Relaxed structures from a DFT study of wurtzite CdSe (P63mc) with I on 1.39% of the Se sites (2.4×10²⁰ cm⁻³); periodic array of neutral dopants, at the undoped r2SCAN+rVV10 lattice

They can include metastable forms, forms that only their symmetry keeps from distorting, and reference structures, such as a clean host or a free molecule. Many lattices were held, and may come from another functional.

A doped cell (72 Cd, 1 I and 71 Se atoms), relaxed in r2SCAN on the undoped crystal's lattice:
144
Lattice="0 14.9521 0 -12.9489 7.476 0 0 0 21.1292" pbc="T T T"
Cd -6.478 6.232 0
Cd 0 9.964 0
Cd -6.471 13.708 0
Se -4.358 2.517 2.633
I 0 2.492 2.627
Se -6.479 6.233 2.647
Se -2.201 6.254 2.633
Se -8.59 9.993 2.633
Se -4.316 9.968 2.625
Se 0 9.963 2.647
Se -10.748 13.73 2.633
Se -6.47 13.709 2.647
Se -2.157 13.657 2.633
Se -8.633 17.444 2.625
Se -10.791 21.133 2.633
Cd -6.444 8.718 3.531
Cd -2.17 8.75 3.531
Cd -4.335 12.435 3.531
Cd -10.779 16.227 3.531
Cd -6.505 16.194 3.531
Cd -8.614 19.911 3.531
Cd -4.336 4.995 3.564
Cd 0 5.312 3.639
Cd -10.507 8.558 3.639
Cd 0 12.437 3.564
Cd -8.613 12.471 3.564
Cd -2.442 16.034 3.639
Se -8.63 4.983 6.17
Se -4.314 4.983 6.193
Se 0 5.003 6.22
Se -10.774 8.712 6.22
Se -6.472 8.721 6.17
Se -2.158 8.725 6.17
Se -8.635 12.459 6.193
Se -4.319 12.459 6.17
Se 0 12.462 6.193
Se -10.791 16.201 6.17
Se -6.477 16.197 6.17
Se -2.175 16.189 6.22
Cd 0 2.492 7.042
Cd -6.478 6.232 7.059
Cd -2.177 6.25 7.087
Cd -8.606 9.974 7.087
Cd -4.316 9.968 7.056
Cd 0 9.964 7.059
Cd -10.772 13.726 7.087
Cd -6.471 13.708 7.059
Cd -2.166 13.679 7.087
Cd -8.633 17.444 7.056
Cd -4.343 17.45 7.087
Cd -10.783 21.156 7.087
Se -4.317 2.492 9.718
Se 0 2.492 9.683
Se -10.79 6.23 9.718
Se -6.477 6.232 9.697
Se -2.158 6.231 9.718
Se -8.632 9.968 9.718
Se -4.316 9.968 9.695
Se 0 9.965 9.697
Se -10.791 13.707 9.718
Se -6.472 13.708 9.697
Se -2.159 13.706 9.718
Se -8.633 17.444 9.695
Cd -2.151 1.25 10.583
Cd -4.324 4.988 10.578
Cd 0 4.976 10.583
Cd -10.798 8.726 10.583
Cd -6.468 8.72 10.578
Cd -2.159 8.728 10.578
Cd -8.625 12.464 10.578
Cd -4.321 12.456 10.578
Cd 0 12.452 10.578
Cd -10.789 16.204 10.578
Cd -6.48 16.196 10.578
Cd -8.628 19.932 10.578
Se -2.152 1.249 13.226
Se -8.63 4.982 13.218
Se -4.318 4.985 13.218
Se 0 4.977 13.226
Se -10.797 8.725 13.226
Se -6.471 8.721 13.218
Se -2.159 8.726 13.218
Se -8.631 12.461 13.218
Se -4.319 12.458 13.218
Se 0 12.458 13.218
Se -10.79 16.202 13.218
Se -6.478 16.197 13.218
Cd 0 2.492 14.119
Cd -6.475 6.23 14.088
Cd -2.16 6.233 14.077
Cd -8.629 9.968 14.077
Cd -4.316 9.968 14.091
Cd 0 9.967 14.088
Cd -10.789 13.709 14.077
Cd -6.474 13.706 14.088
Cd -2.16 13.703 14.077
Cd -8.633 17.444 14.091
Cd -4.32 17.444 14.077
Cd -10.789 21.179 14.077
Se -4.329 2.499 16.724
Se -6.476 6.231 16.732
Se -2.17 6.238 16.724
Se -8.62 9.975 16.724
Se -4.316 9.968 16.735
Se 0 9.966 16.732
Se -10.778 13.714 16.724
Se -6.473 13.707 16.732
Se -2.159 13.692 16.724
Se -8.633 17.444 16.735
Se -10.79 21.168 16.724
Se 0 2.492 16.771
Cd -8.628 4.982 17.6
Cd -4.321 4.987 17.597
Cd 0 5.017 17.562
Cd -10.762 8.706 17.562
Cd -6.471 8.719 17.6
Cd -2.158 8.727 17.6
Cd -8.628 12.463 17.597
Cd -4.32 12.458 17.6
Cd 0 12.455 17.597
Cd -10.791 16.203 17.6
Cd -6.478 16.196 17.6
Cd -2.187 16.182 17.562
Se -8.626 4.984 20.247
Se -4.323 4.988 20.247
Se 0 5.037 20.227
Se -10.745 8.695 20.227
Se -6.471 8.717 20.247
Se -2.155 8.728 20.247
Se -8.626 12.464 20.247
Se -4.323 12.46 20.247
Se 0 12.452 20.247
Se -10.794 16.204 20.247
Se -6.478 16.193 20.247
Se -2.204 16.171 20.227
Cd 0 2.492 20.729
Cd -4.337 2.505 21.11
Cd -2.18 6.242 21.11
Cd -8.612 9.981 21.11
Cd -4.316 9.968 21.104
Cd -10.769 13.718 21.11
Cd -2.158 13.682 21.11
Cd -8.633 17.444 21.104
Cd -10.791 21.158 21.11
